According to HSE06, LiAlNi4Se8 [F-43m, No. 216] has a calculated bandgap of 0.0 eV. At the PBEsol level, Cu [Im-3m] shows an electronic density of states near the Fermi level (within about 0.2 eV) of 0.307 states/eV per atom, an average band velocity magnitude at EF of 10.85 10⁵ m/s and an E − E_fcc of 39.66 meV per atom. At the PBEsol level, LaYTi2O6 [P4/mmm, No. 123] shows a heat of formation of -3.2 eV per atom. According to PBE, Cu3Au-type MnNi3 has an electronic density of states near the Fermi level (within about 0.2 eV) of 1.013 states/eV per atom, an average band velocity magnitude at EF of 2.634 10⁵ m/s, a spin polarisation in the vicinity of the Fermi level of 2.47 % and a largest local spin magnetic moment μ_spin of 3.259 μB. In the lab, MnNi3 (Pm-3m) shows an ordered moment of 3.5 μB (for Mn, roughly). At the PBE0@PBE level, RbAgO [I4/mmm, No. 139] (-1% biaxial strain in the (100) plane) shows a calculated bandgap of 3.7 eV. At the PET-OMat-S (machine-learned potential) level, NaAgCl2 [P4/mmm, No. 123] shows a Hill shear modulus of 11.65 GPa, a Young's modulus (Voigt–Reuss–Hill average) of 31.18 GPa, a single-crystal elastic constant C11 of 47.05 GPa, a single-crystal elastic constant C12 of 25.62 GPa, a single-crystal elastic constant C13 of 22.60 GPa and a single-crystal elastic constant C33 of 52.67 GPa. According to SevenNet-0 (machine-learned potential), TiTa2Nb2Ru5 [P4/mmm, No. 123] (at 2.5 GPa) has a volume of 16 Å3/atom. According to MACE-MPA-0 (machine-learned potential), In2AlAsSb2 [P3m1, No. 156] (+1.6% biaxial strain in the (0001) plane) has an E_strained − E_unstrained of 4.439 meV per atom and a mean biaxial stress (tension positive) of 1.386 GPa. At the rev-vdW-DF2 level, MoSeTe [Pm, No. 6] (+1.6% biaxial strain in the (001) plane) shows a maximum distance from Se to its first-shell neighbors of 2.583 angstrom and a relative change in the (001) interplanar spacing of -0.831 %. At the PBEsol level, Y6ScGaN8 [C2/m, No. 12] (+1.5% uniaxial strain along [010]) shows a length of lattice vector a of 21.78 angstrom, a cell parameter along the b axis of 3.398 angstrom, a lattice constant c of 5.835 angstrom, a density ρ of 5.875 g cm⁻³, a nearest-neighbor distance averaged over all atoms of 2.351 angstrom and a min. N–1NN distance of 2.281 angstrom. According to PBEsol, Cr2O3 [R-3c] (+2.25% uniaxial strain along [11-20], other dimensions held) (remark: doubtful: the k-points may have missed a band edge, or a crossing of bands) has an electron effective mass of 1.81 mₑ. According to PBEsol+D3(BJ), CaZn2P2 [P-3m1, No. 164] (-2% biaxial strain in the (0001) plane) has a harmonic mean of the directional hole effective masses of 0.220 mₑ, an E_strained − E_unstrained of 9.873 meV per atom and a mean biaxial stress (tension positive) of -4.340 GPa.